[revTPSS] Ag2GeSiS4 (Fmm2) (remark: doubtful: it includes the strain energy of another functional's geometry): formation energy from the elements = -0.27 eV/atom
[r²SCAN] epsilon-Ag3Sn (Pmmn), uniaxially strained by -1.5% along [010]: cell volume per atom = 18.7 Å^3/atom; vs experiment: unstrained Ag3Sn (Pmmn): volume 18.49 Å³/atom (diffraction)
[SevenNet-l3i5 (machine-learned potential)] Cs2KZrOCl5 (I4mm): frequency of the lowest Γ-point optical mode (negative values denote imaginary frequencies) = -46.09 cm^-1
[GGA-PBEsol] rhombohedral MgCaS2 (R-3m): formation energy from the elements = -1.84 eV/atom